Simulation summary

According to DFT-HSE06, NaIrTe2 (space group P63/mmc) (+0.75% biaxial strain in the (0001) plane) has an a of 4.054 Å, a length of lattice vector c of 14.72 Å, a ρ of 7.457 g cm⁻³, a mean nearest-neighbour distance of 2.844 Å, a d_min(Na–first shell) of 3.334 Å and a distance from Na to its farthest first-shell neighbor of 3.334 Å.

At the DFT-r2SCAN level, BeZn4Se3Te2 (space group Imm2) shows an a of 4.065 Å, a cell parameter along the b axis of 4.075 Å, a length of lattice vector c of 28.75 Å, a ρ of 5.318 g cm⁻³, a mean nearest-neighbour distance of 2.467 Å and a d_min(Zn–first shell) of 2.464 Å.

According to DFT-r2SCAN, wurtzite zinc(II) oxide has an a of 3.239 Å, a length of lattice vector c of 5.231 Å, a ρ of 5.688 g cm⁻³, a mean nearest-neighbour distance of 1.975 Å and an average distance from Zn to its 4 nearest neighbors of 1.976 Å. When it is measured, a = 3.249, c = 5.207 Å (wurtzite, 298 K, natural zincite) and the density is 5.675 g/cm³ (zincite, 298 K, theoretical, from X-ray diffraction).

According to DFT-r2SCAN, MgCd3S2Te2 (space group Fmm2) has an a of 8.750 Å, a cell parameter along the b axis of 8.769 Å, a length of lattice vector c of 12.27 Å, a ρ of 4.804 g cm⁻³ and a mean nearest-neighbour distance of 2.596 Å.

According to DFT-r2SCAN, TaPt2 (space group Immm) (at 6 GPa) has an a of 2.810 Å, a cell parameter along the b axis of 3.900 Å, a length of lattice vector c of 8.470 Å, a ρ of 20.43 g cm⁻³, a mean nearest-neighbour distance of 2.775 Å and a d_min(Ta–first shell) of 2.775 Å.

According to DFT-r2SCAN, In4AsSb3 (space group Pmm2) has an a of 4.558 Å, a cell parameter along the b axis of 9.137 Å, a length of lattice vector c of 6.433 Å, a ρ of 5.575 g cm⁻³ and a mean nearest-neighbour distance of 2.748 Å.

According to r2SCAN+D3(BJ), AcF2I (space group P-3m1) (-2.4% uniaxial strain along [1-100]) has an a of 4.286 Å, a length of lattice vector c of 11.83 Å, a ρ of 6.799 g cm⁻³, a mean nearest-neighbour distance of 2.719 Å, a d_min(I–first shell) of 3.398 Å and a distance from I to its farthest first-shell neighbor of 3.598 Å.

At the DFT-r2SCAN level, MgCdZnO3 (space group P-3m1) shows an a of 3.096 Å, a length of lattice vector c of 15.40 Å, a ρ of 6.497 g cm⁻³ and a mean nearest-neighbour distance of 2.166 Å.

At the DFT-HSE06 level, KLi2Bi (space group Pmmn) shows an a of 4.857 Å, a cell parameter along the b axis of 7.185 Å, a length of lattice vector c of 6.662 Å, a ρ of 3.743 g cm⁻³, a mean nearest-neighbour distance of 3.024 Å and an average distance from Bi to its 6 nearest neighbors of 2.860 Å.

At the DFT-r2SCAN level, BaSr2CaSe4 (space group Cmmm) (+0.75% biaxial strain in the (010) plane) shows an a of 8.963 Å, a cell parameter along the b axis of 12.54 Å, a length of lattice vector c of 4.472 Å, a ρ of 4.418 g cm⁻³, a mean nearest-neighbour distance of 3.088 Å and a d_min(Sr–first shell) of 3.138 Å.

At the DFT-r2SCAN level, wurtzite cadmium selenide (space group P6_3mc) (biaxial ε∥ = -0.5%, (11-20) plane) shows an a of 4.333 Å, a length of lattice vector c of 7.049 Å, a ρ of 5.516 g cm⁻³, a mean nearest-neighbour distance of 2.652 Å, a d_min(Se–first shell) of 2.652 Å and a distance from Se to its farthest first-shell neighbor of 2.658 Å. In the lab, unstrained CdSe (hexagonal, P63mc) shows a density of 5.655 g/cm³ (single crystal, 298 K). In the lab, unstrained CdSe (wurtzite, P63mc) shows a = 4.299, c = 7.011 Å.

According to DFT-r2SCAN, NiAl2 (space group Fm-3m) has an a of 5.639 Å, a ρ of 4.173 g cm⁻³, a mean nearest-neighbour distance of 2.442 Å and an average distance from Ni to its 8 nearest neighbors of 2.442 Å.

At the DFT-r2SCAN level, RbAuF6 (space group R-3) shows an a of 7.623 Å, a length of lattice vector c of 7.559 Å, a ρ of 5.190 g cm⁻³ and a mean nearest-neighbour distance of 2.042 Å. Experimentally, it has a = 7.638 Å (powder X-ray diffraction).

At the DFT-r2SCAN level, RbHPo (space group Amm2) shows an a of 6.501 Å, a cell parameter along the b axis of 6.110 Å, a length of lattice vector c of 10.29 Å, a ρ of 4.799 g cm⁻³, a mean nearest-neighbour distance of 2.393 Å and an average distance from Rb to its 4 nearest neighbors of 3.262 Å.

At the DFT-r2SCAN level, Ba2AuP (space group Fm-3m) shows an a of 7.882 Å, a ρ of 6.819 g cm⁻³, a mean nearest-neighbour distance of 3.413 Å, a d_min(Ba–first shell) of 3.413 Å and a distance from Ba to its farthest first-shell neighbor of 3.413 Å.

At the DFT-r2SCAN level, TiNbNi2Zn2 (space group P-3m1) (-2% uniaxial strain along [1-100]) shows an a of 4.198 Å, a length of lattice vector c of 5.136 Å, a ρ of 8.129 g cm⁻³, a mean nearest-neighbour distance of 2.465 Å, a d_min(Ti–first shell) of 2.568 Å and a distance from Ti to its farthest first-shell neighbor of 2.788 Å.